Computed values

With r2SCAN, we obtain for K2NaSb [F-43m] an a of 8.092 angstrom, a ρ of 2.795 g cm⁻³ and an average distance from each atom to its closest neighbor of 3.504 angstrom.
Calculations on ScIrCoGa [F-43m] with PBEsol (remark: without LO-TO splitting) yield an ω_max(Γ) of 288 cm⁻¹.
Calculations on HfRu2Ga [P4/mmm] with PET-OMat-S (machine-learned potential) yield a formation energy of -0.59 eV/atom.
With r2SCAN, we obtain for CaYPt2 [P4/mmm] (+0.75% axial strain in the [001] direction) a mean atomic volume of 21.2 Å³/atom.
With r2SCAN, we obtain for Zn2Cd4SeTe5 [P3m1] (-3% (0001) biaxial strain) a mean atomic volume of 30.7 Å³/atom.
Calculations on NbPtS3Se [P3m1] with rVV10 yield an electronic density of states near the Fermi level (within about 0.2 eV) of 0.759 states/eV per atom.
Calculations on Zn2CoNi [C2/m] with SevenNet-l3i5 (machine-learned potential) (remark: without LO-TO splitting) yield an ω_max(Γ) of 264 cm⁻¹.
With r2SCAN0, we obtain for β-BeO (+3% (110) biaxial strain) a calculated smallest valence-to-conduction band gap at the same k-point of 9.822 eV. Measurements on unstrained BeO (P63mc) find a band gap of 10.6 eV.
Calculations on ordered Mg0.5Zn0.5O [Cmmm] (under biaxial strain of +1% in the (001) plane, other dimensions fixed) with HSE06+BSE yield a RI at 589 nm (incl. excitons) of 1.940.
With r2SCAN, we obtain for ZrGeS3Te [P3m1] an electronic density of states near the Fermi level (within about 0.2 eV) of 0.184 states/eV per atom.
Calculations on CoP2O6 [P-31m] with HSE06 (remark: not the ground state) yield a softest optical mode frequency at q = 0 (negative if unstable) of 209.5 cm⁻¹.
Calculations on ZnTlAs3O6 [R3] with OFR2 yield an electron effective mass of 0.72 mₑ.
Calculations on Mo2WSe6 [Cm] with HSE06+D3 yield a shortest Se nearest-neighbour distance of 2.508 angstrom and a maximum distance from Se to its first-shell neighbors of 2.510 angstrom.
Calculations on CaAgSb [F-43m] with PET-OMat-S (machine-learned potential) yield a mean atomic volume of 26.7 Å³/atom. Experimentally, CaAgSb (Pnma) has a volume of 24.75 Å³/atom (diffraction).
Calculations on ZrVC [I-42d] with r2SCAN yield an electronic density of states near the Fermi level (within about 0.4 eV) of 0.587 states/eV per atom.
Calculations on CaAg2Ge2 [I4/mmm] (-1% axial strain in the [110] direction) with PBEsol (remark: without LO-TO splitting) yield an ω_max(Γ) of 262 cm⁻¹.
Calculations on ordered LaNiAs0.5Sb0.5 [Amm2] with optB86b-vdW yield an electronic density of states near the Fermi level (within about 0.4 eV) of 0.590 states/eV per atom.
With PET-MAD-S 1.6 (machine-learned potential), we obtain for ordered Ga0.5Al0.5As [Pmm2] an average lattice thermal conductivity at 300 K of 29.34 W/mK and an average κL at 300 K (isotopically pure) of 29.70 W/mK. As measured, Ga0.5Al0.5As (alloy, F-43m) has a thermal conductivity of 11 W/(m K) (alloy).
With HSEsol, we obtain for ordered Sc2Hf0.5Ti0.5Ir3 [C2/m] (+0.5% (100) biaxial strain) a calculated bandgap of 0.00 eV.
Calculations on CuNbO3 [C2/m] (+1.5% (100) biaxial strain) with PBEsol yield a mean atomic volume of 14.1 Å³/atom. Experimentally, unstrained CuNbO3 (C2/m) has a volume of 13.54 Å³/atom (diffraction).
With HISS, we obtain for ordered GaP0.75As0.25 [P3m1] (+0.5% (11-20) biaxial strain) a calculated smallest valence-to-conduction band gap at the same k-point of 2.143 eV.
Calculations on Nowotny–Juza LiZnP (-2% (111) biaxial strain) with HSE06 yield a calculated bandgap of 1.83 eV. Measurements on unstrained LiZnP (half-Heusler, F-43m) find a band gap of 2.04 eV.
With HSE06, we obtain for Mg5PdIn [P4/mmm] (remark: without LO-TO splitting) an ω_max(Γ) of 261 cm⁻¹.
Calculations on wurtzite CdS [P63mc] (+0.5% axial strain in the [1-100] direction) with PBEsol+D3(BJ)+SOC yield a calculated smallest valence-to-conduction band gap at the same k-point of 1.010 eV. In the lab, unstrained CdS (wurtzite, P63mc) shows a band gap of 2.42 eV (at Γ).